Comparing methods with experiment: formation energy

Nd(NO3)3·6H2O (P-1)
- calculated, r2SCAN+rVV10: -1.094 eV/atom
- measured: -728.39 kcal/mol for Nd(NO3)3(H2O)6, or -1.0189 eV/atom (formation enthalpy, 298 K)
- measured: -3071.2 kJ/mol for Nd(NO3)3(H2O)6, or -1.0268 eV/atom (formation enthalpy, hexahydrate)

cubic KTaO3
- calculated, HSE06: -2.739 eV/atom
- calculated, PBE: -2.657 eV/atom
- calculated, PBEsol: -2.754 eV/atom
- calculated, revTPSS: -2.66 eV/atom
- calculated, PBE0: -2.761 eV/atom
- measured: -1408 kJ/mol, or -2.919 eV/atom (formation enthalpy, perovskite, powder, calorimetry)

rhombohedral NdOF (R-3m)
- calculated, r2SCAN+rVV10: -4.158 eV/atom
- calculated, PBE: -3.738 eV/atom
- calculated, rev-vdW-DF2: -3.931 eV/atom
- calculated, vdW-DF3-opt2: -3.966 eV/atom
- calculated, r²SCAN: -4.11 eV/atom
- measured: -1202 kJ/mol, or -4.152 eV/atom (formation enthalpy, powder, 298 K, oxide melt drop solution calorimetry)

rock-salt CaS (Fm-3m)
- calculated, LDA: -2.302 eV/atom
- calculated, PBE0: -2.351 eV/atom
- calculated, PBEsol: -2.215 eV/atom
- calculated, HSE06: -2.327 eV/atom
- calculated, r²SCAN: -2.465 eV/atom
- measured: -473.2 kJ/mol, or -2.452 eV/atom (formation enthalpy, 298 K)